First-principles data

formula & space group & case & theory & remark & volume [Å³/atom] & measured \\
\hline
Co2GeSi & P21 & - & MACE-MPA-0 (machine-learned potential) & - & 11.5 & - \\
Bi$_{2}$OSBr$_{2}$ & P-4m2 & - & r²SCAN+D4 & - & 23.6 & - \\
Ta$_{2}$HfC$_{3}$ & P-3m1 & biaxially strained by -2.4% in the (0001) plane & PBE & - & 11.3 & - \\
Ta3Al5 & Pmmm & - & PBE & - & 16.4 & - \\
cubic perovskite strontium hafnate & - & - & SevenNet-0 (machine-learned potential) & - & 14.2 & - \\
Sn$_{8}$AuSb & C222 & biaxially strained by +4.5% in the (100) plane & PBE & - & 29.5 & - \\
ReMo$_{2}$ZrS$_{8}$ & P3m1 & biaxially strained by +1.2% in the (0001) plane & PBE+D3(BJ) & - & 18.6 & - \\
Zr$_{2}$Ag & I4/mmm & - & EAM (force field) & doubtful: it relaxed to a cell whose proportions differ from the given one's by over 8% & 21.4 & volume = 21.08 Å³/atom (diffraction) \\
Pt$_{2}$Fe & I4/mmm & - & PET-OMat-S (machine-learned potential) & - & 14.5 & - \\
Ni$_{2}$MnCo$_{2}$Fe$_{5}$ & P4/mmm & - & MACE-MPA-0 (machine-learned potential) & - & 11.6 & - \\
BiAlSr$_{2}$O$_{6}$ & P4/mmm & - & PBEsol & - & 12.9 & - \\
TiHfN & Pmn2$_{1}$ & -0.8% [010] uniaxial strain & r2SCAN & - & 13.8 & - \\